Computed values

Within LAK, HfZrGe2O8 [I-4] (remark: doubtful: it includes the strain energy of another functional's geometry) is found to have an E_form of -2.92 eV atom⁻¹.
In7P4As3 [Cm] (-1.2% biaxial strain in the (001) plane) was studied in PBEsol, where its strain-induced change in total energy equals 3.341 meV per atom and its mean in-plane stress (negative in compression) equals -1.509 GPa.
sodium niobate [R3m] ((0001) biaxial strain, ε = +0.8%) was studied in MACE-MPA-0 (machine-learned potential), where its mean atomic volume equals 13.2 A^3/atom. In the lab, unstrained NaNbO3 (Pbcm) shows a volume of 11.88 Å³/atom (diffraction).
Ti2SiGe [P-6m2] (-2.4% biaxial strain in the (0001) plane) was studied in LDA, where its average Fermi velocity equals 2.629 10⁵ m/s and its mean in-plane stress (negative in compression) equals -1.619 GPa.
Sr2TiPbO6 [Amm2] (at 3 GPa) was studied in PBE, where its mean atomic volume equals 14.0 A^3/atom.
Within PBEsol, an ultrathin sheet of HfSn3S8 is found to have an electron affinity χ of 5.83 eV.
HfSeTe [P-6m2] (-1.5% biaxial strain in the (0001) plane) was studied in rev-vdW-DF2, where its unit cell dimension a equals 3.686 Å, its c lattice constant equals 13.65 Å, its density ρ equals 7.963 g/cm^3, its nearest-neighbor distance averaged over all atoms equals 2.788 Å, its shortest bond length from Hf to its first coordination sphere equals 2.705 Å and its distance from Hf to its farthest first-shell neighbor equals 2.871 Å.
wurtzite indium arsenide was studied in HSE06 (remark: doubtful: the result may have an error that comes from the set-up or the analysis), where its theoretical E_g equals 0.51 eV. In experiments on InAs (wurtzite, P63mc), the band gap is 0.48 eV (nanostructure, 10 K, polarized photocurrent spectroscopy).
MgMnTe2 [Pmn21] was studied in PBE (remark: not the ground state), where its E_form equals -0.48 eV atom⁻¹.
Within PBE, AgCu2Al [F-43m] (at a pressure of 3 GPa) is found to have a unit cell dimension a of 6.036 Å, a density ρ of 7.910 g/cm^3, a nearest-neighbor distance averaged over all atoms of 2.614 Å, a shortest bond length from Al to its first coordination sphere of 2.614 Å, a distance from Al to its farthest first-shell neighbor of 2.614 Å and a ΔV/V_0 of -2.399 %.
Within PBEsol, wurtzite cadmium selenide [P63mc] is found to have a mean atomic volume of 28.0 A^3/atom. Measurements on it find a volume of 28.05 Å³/atom (diffraction).
Within r²SCAN, Ni2CrP2O9 [Iba2] is found to have a maximum site-projected spin moment of 2.170 μ_B.